Computed values

r²SCAN run on monoclinic BaPd2S4(10-2) [P21/m, No. 11] finished: E_surf = 0.65 J/m2
r2SCAN with the gap of HSE06, with independent particles run on trigonal AlGeO3 [P-31m, No. 162] finished: k (film, λ = 365 nm) = 0.00, film refractive index at 365 nm = 1.87
r²SCAN run on L12 Cu3Au [Pm-3m] finished: G = 53 GPa, elastic modulus = 142 GPa; vs expt.: Cu3Au (fcc, Fm-3m): Young's modulus = 114.74 GPa (polycrystal)
PBEsol run on tetragonal TiNi6Ga(111) [P4/mmm, No. 123], spin-unpolarized finished: vacuum work function = 4.48 eV
r²SCAN run on monoclinic BaSr3Sn4O12 [Pm, No. 6] finished: average volume per atom = 13.5 A^3/atom
r²SCAN run on RaTiO3 [Amm2] finished: average volume per atom = 14.0 A^3/atom
HSE06 run on trigonal potassium aluminum molybdate [P-3m1, No. 164] finished: calculated minimum vertical gap between the valence and conduction bands = 5.42 eV, calculated E_g^SOC = 5.42 eV
r2SCAN+rVV10 run on calcio-olivine (dicalcium silicate) finished: K_0 = 102 GPa; vs expt.: Ca2SiO4 (P21/c): bulk modulus = 103 GPa (powder)
HSE06 run on monoclinic Li5SbO5 [C2/m, No. 12] finished: calculated E_g = 4.96 eV
HSE06 run on Cu3GaS4 [I-42m] finished: maximum magnetic moment on an individual atom = 0.24 Bohr magnetons, saturation magnetization = 0.12 T
r2SCAN+U run on perovskite calcium manganite(101) [Pnma, No. 62] (remark: may be polar) finished: E_surf = 1.46 J/m2
derived from AMSET without the carriers' screening of phonons (r2SCAN's bands fitted to HSE06's, with spin-orbit coupling), and from the phonons' Boltzmann equation (r2SCAN+rVV10) run on rhombohedral CdGaSbTe [R3m, No. 160] finished: maximum n-type thermoelectric figure of merit at room temperature using the computed κ_L = 0.0313
phonons alone in r2SCAN, at 300 K run on cubic Ti3Ga3C [Fd-3m, No. 227] finished: electron mean free path λ at room temperature (r2SCAN, with any SOC correction) = 2.4 nm, resistivity due to phonon scattering at room temperature, calculated with the r2SCAN functional and any correction for spin-orbit interaction = 120.62 μΩ·cm
r²SCAN run on tetragonal MgBeSi2As4 [I-4, No. 82] finished: lattice thermal conductivity along the a axis at room temperature from the Boltzmann transport equation with r2SCAN = 30.67 W/(m K), lattice contribution to the thermal conductivity along b at room temperature (Boltzmann transport, r2SCAN meta-GGA) = 30.67 W/(m K), c-axis lattice thermal conductivity at room temperature from the Boltzmann transport equation with r2SCAN = 30.51 W/(m K), cutoff MFP giving half of the total lattice thermal conductivity at room temperature by the BTE with the r2SCAN meta-GGA = 202.2 nm, isotope-pure κ_ph at room temperature, averaged over directions (BTE, r2SCAN) = 30.92 W/(m K), four-phonon (4ph) share of scattering among the phonons responsible for heat transport at room temperature from the Peierls–Boltzmann equation in r2SCAN = 9.8 %
r²SCAN run on orthorhombic lanthanum rhodate [Pnma, No. 62] finished: lattice thermal conductivity along the a axis at room temperature from the Boltzmann transport equation with r2SCAN = 6.15 W/(m K), lattice contribution to the thermal conductivity along b at room temperature (Boltzmann transport, r2SCAN meta-GGA) = 5.89 W/(m K), c-axis lattice thermal conductivity at room temperature from the Boltzmann transport equation with r2SCAN = 6.39 W/(m K), cutoff MFP giving half of the total lattice thermal conductivity at room temperature by the BTE with the r2SCAN meta-GGA = 30.8 nm, isotope-pure κ_ph at room temperature, averaged over directions (BTE, r2SCAN) = 6.16 W/(m K), four-phonon (4ph) share of scattering among the phonons responsible for heat transport at room temperature from the Peierls–Boltzmann equation in r2SCAN = 6.7 %; vs expt.: thermal conductivity = 1.5 W/(m K) (GdFeO3 type, polycrystal, 300 K)
r²SCAN run on monoclinic Li(C2H3N)(BF4) [P21/c, No. 14] finished: average volume per atom = 11.5 A^3/atom; vs expt.: volume = 11.87 Å³/atom (110 K, diffraction)